DFT results

When unstrained InSb (F-43m) is measured, the highest zone-centre phonon is 179.5 cm⁻¹ (300 K, THz-TDS and far-FTIR reflectivity). With PET-MAD-S 1.6 (machine-learned potential), we obtain for wurtzite InSb (+1% isotropic strain within the (10-10) plane) (remark: without LO-TO splitting) a top optical phonon of 174 cm⁻¹.

With rigid-ion Morse (force field), we obtain for GeTi3O8 [P312] (uniaxial strain ε = -1.5% along [0001]) (remark: doubtful; without LO-TO splitting) a top optical phonon of 1026 cm⁻¹.